DFT results

We ran HSE06 on CsMg2Cd2As3 (#115) and found that its single-crystal elastic constant C33 is 39.44 GPa, its single-crystal elastic constant C44 is 9.71 GPa, its Poisson's ratio (Voigt–Reuss–Hill average) is 0.250, its vL (polycrystal) is 3.282 km s⁻¹, its speed of sound (shear waves, polycrystal) is 1.896 km s⁻¹ and its Debye characteristic temperature from elastic data is 207.2 K. When La3Cu3Sb4 (#220) is calculated with PBEsol, the average volume per atom is 23 Å^3/atom. When Ru3NiCo3 (#160) is calculated with PBEsol, the E_f is 0.2 eV per atom. When K3MnCl5 (#140) (spins ferromagnetic) is calculated with LDA (remark: doubtful: it includes the strain energy of another functional's geometry), the E_f is -1.7 eV per atom. We ran r²SCAN on Mg2AuInS4 (#121) (+3% biaxial strain in the (001) plane, other dimensions held) and found that its calculated band gap Eg is 1.4 eV. We ran r2SCAN+rVV10 on Sn2Si5C4Ge3 (#160) (at 0.5 GPa) and found that its unit cell dimension a is 3.190 Å, its lattice constant c is 78.02 Å, its D_calc is 4.663 g/cm3, its average nearest-neighbor distance is 2.096 Å, its shortest bond length from Si to its first coordination sphere is 1.798 Å and its first-shell Si bond distance (max.) is 2.479 Å. When TaW7 (#12) is calculated with r²SCAN, the average DOS within approximately ±0.2 eV of the Fermi level is 0.349 states/eV per atom. When CuGaSiTe4 (I-4) is calculated with r²SCAN, the E_f is -0.2 eV per atom. When unstrained Sc2Se3 (Fddd) is measured, the band gap is 2.13 eV. We ran GLLB-SC on Sc2Se3 (#70) (+1% biaxial strain in the (001) plane) and found that its calculated band gap Eg is 1.7 eV. We ran PBEsol on TaPt2Ni (#139) and found that its E_f is -0.7 eV per atom. We ran rev-vdW-DF2 on Ge3SeTe2 (#156) and found that its effective mass of electrons is 0.30 mₑ. We ran HSE06 on ZnBe2S3 (Cc) and found that its calculated band gap Eg is 4.1 eV. We ran PBEsol on Ag5Si (#38) (+1% uniaxial strain along [100]) and found that its average DOS within approximately ±0.2 eV of the Fermi level is 0.318 states/eV per atom, its E(ε) − E(0) is 0.419 meV/atom and its uniaxial stress σ (positive in tension) is 0.843 GPa. We ran HSE06 on W3MoO12 (I4mm) and found that its calculated Eg (direct) is 1.466 eV and its median of the energy distribution of optical transitions is 6.508 eV. When TaSi2 (P6422) is measured, the volume is 14.47 Å³/atom (diffraction). We ran HSE06 on TaSi2 (Cmcm) and found that its average volume per atom is 15 Å^3/atom. We ran optB86b-vdW on Co6PtGe4 (#156) and found that its calculated band gap Eg is 0.0 eV.